A sheet of CdGeBr2Cl4 was studied in optB88-vdW, where its conduction-band effective mass equals 3.94 m_e.
Within DFT-PBE, the orthorhombic Al1 Cu3 (100) surface (Pmmn) (4.2 Å film) is found to have a work function φ of 4.63 eV.
Within RPBE, the (100) surface of CoNiB2 (Pmn21) (8.9 Å film) is found to have a work function φ of 5.13 eV.
Within DFT-PBE, hexagonal Al1 N1 Ti2 (P6_3/mmc) is found to have a D(E) averaged from about 0.4 eV below to about 0.4 eV above EF of 0.446 states/eV per atom.
A Nb dopant on a Mo site (Nb(Mo)) in hexagonal ordered W0.5Mo0.5Te2 (P-6m2) (1 in 4) was studied in DFT-PBE (remark: doubtful: it includes the strain energy of another functional's geometry), where its substitutional energy equals -0.65 eV.
A Fe dopant on a Ga site (Fe(Ga)) (site 2 of 2) in trigonal Al1 Ga2 In3 N6 (P3m1) (1 in 6) was studied in DFT-r2SCAN, where its cell parameter a equals 3.348 Å, its lattice parameter c equals 16.44 Å, its average bond length at the dopant site (4 nearest neighbors) equals 2.012 Å and its change in average atomic volume equals 0.189 %.
A neutral Ga vacancy (8-fold site) in Li4PtPdGa2 (R3m) (32-atom cell) was studied in DFT (LDA), where its D(E) averaged from about 0.4 eV below to about 0.4 eV above EF equals 0.354 states/eV per atom.
the thortveitite-type magnesium pyroarsenate (110) surface (10.3 Å film) was studied in DFT-r2SCAN (remark: doubtful: the cells may differ in a second way, such as a distortion that only some of them made, so their differences needn't come from the stated change), where its electron affinity (EA) equals 4.26 eV.
the trigonal Pd1 Se1 Te1 (11-20) surface (P3m1) (5.9 Å film) was studied in DFT-r2SCAN, where its D(E) averaged from about 0.2 eV below to about 0.2 eV above EF equals 0.299 states/eV per atom.
Within PBEsol+D3, the tetragonal Be2 Ca1 Ge2 (100) surface (P4/nmm) (6.0 Å film) is found to have a D(E) averaged from about 0.2 eV below to about 0.2 eV above EF of 0.364 states/eV per atom.
As measured, PbTe (Fm-3m) has an ionisation energy of 4.9 eV (photoemission threshold). The (110) surface of PbTe (Fm-3m) (9.0 Å film) was studied in DFT (LDA), where its ionization potential equals 4.88 eV.
In the lab, MnP2O6 (C2/c) shows a volume of 12.59 Å³/atom (diffraction). trigonal manganese(II) metaphosphate (P-31m) was studied in DFT-PBEsol, where its average volume per atom equals 9.2 Å3/atom.
Within PBE+D3(BJ), a 2D slab of monoclinic ordered Sb2S1.5Te1.5 (Cm) (1 layer) is found to have an average nearest-neighbor distance of 2.789 Å, a vertical height h between the lowest and highest atoms of 7.292 Å, a cell parameter a of 4.050 Å and a b lattice parameter of 6.969 Å.
Measurements on CrF3 (R-3c) find a formation enthalpy of -1159 kJ/mol (hexagonal, 298 K). rhombohedral chromium trifluoride (R-3c) was studied in DFT-r2SCAN (remark: doubtful), where its E_f equals -3.07 eV/atom.
the rhombohedral C2 Hf1 Ta1 (11-20) surface (R-3m) (4.8 Å film) was studied in DFT-PBEsol, where its work function φ equals 3.93 eV.
trigonal Ir3 Ru7 (P3m1) was studied in DFT-PBEsol, where its E_f equals -0.03 eV/atom.
The (111) surface of L12 ZrIr3 (Pm-3m) (6.9 Å film) was studied in DFT-PBEsol, where its D(E) averaged from about 0.2 eV below to about 0.2 eV above EF equals 1.216 states/eV per atom.
tetragonal H8 Hf1 Ti1 V4 (I-4) was studied in DFT (LDA) (remark: doubtful: it includes the strain energy of another functional's geometry), where its mixing energy relative to HfV2H4 and TiV2H4 in the I41/a structure equals 1.396 meV per atom.
In experiments on GeTe (amorphous), the optical gap is 0.5 eV (300 K, photon energy where absorption coefficient is 100 cm-1, optical absorption). Within DFT-r2SCAN, cubic germanium monotelluride (Fm-3m) (remark: doubtful: the gap is so narrow that the bands may be crossed or inverted) is found to have a calculated energy gap of 0.02 eV.
Experiment gives ZrN (Fm-3m) a work function of 3.9 eV. Within optB86b-vdW, the (001) surface of rock-salt ZrN (Fm-3m) (15.9 Å film) is found to have a work function φ of 2.55 eV.
Neutral Se on the Te site (Se(Te)) (next to 3 Mo) in trigonal Mo1 Se2 Te2 Ti1 (P3m1) (24-atom cell) was studied in r2SCAN+D3(BJ), where its mean outward relaxation of the nearest neighbours around the defect equals -0.043 Å and its maximum host-atom displacement equals 0.044 Å.
Within revTPSS, the tetragonal hafnium silicon selenide (100) surface (P4/nmm) (7.2 Å film) is found to have an electron affinity (EA) of 4.56 eV.
Within DFT-PBEsol, a 2D slab of Sc2 Se1 Te2 (remark: doubtful) is found to have an ionization potential of 5.25 eV.
Within DFT-r2SCAN, the gamma-aluminium hydride (010) surface (3.7 Å film) is found to have an ionization potential of 6.55 eV.
rhombohedral Ge1 O3 Ti1 (R-3) was studied in DFT (LDA) (remark: doubtful: it includes the strain energy of another functional's geometry), where its E_f equals -2.55 eV/atom.
A 2D slab of monoclinic ordered In0.25Ga0.75Se (Cm) (1 layer) was studied in DFT (LDA) (remark: doubtful), where its orientationally averaged effective hole mass (harmonic average) equals 4.670 m_e.
In experiments on HfO2 (phase not stated), the electron affinity is 2.5 eV. the t-hafnium dioxide (100) surface (8.8 Å film) was studied in HSE06@PBE, where its electron affinity (EA) equals 1.32 eV.
Within WC, the wolframite-type scandium tantalate (010) surface (P2/c) (5.7 Å film) is found to have an ionization potential of 7.01 eV.
Within AM05, a neutral Ge vacancy (next to 1 C) in Ge3C (R3m) (28-atom cell) is found to have a D(E) averaged from about 0.4 eV below to about 0.4 eV above EF of 0.179 states/eV per atom.
Within DFT-PBE, a 2D slab of Al2 Ga1 In1 Se4 (remark: doubtful) is found to have an ionization potential of 5.92 eV.
β-Ti3Au was studied in optB86b-vdW, where its D(E) averaged from about 0.4 eV below to about 0.4 eV above EF equals 1.145 states/eV per atom.
Within rSCAN, a neutral Zn monovacancy (V(Zn)) in rhombohedral ordered Hg0.5Zn0.5Se (R3m) (28-atom cell, from the pure elements) (remark: doubtful: it includes the strain energy of another functional's geometry) is found to have a defect formation energy of 3.07 eV.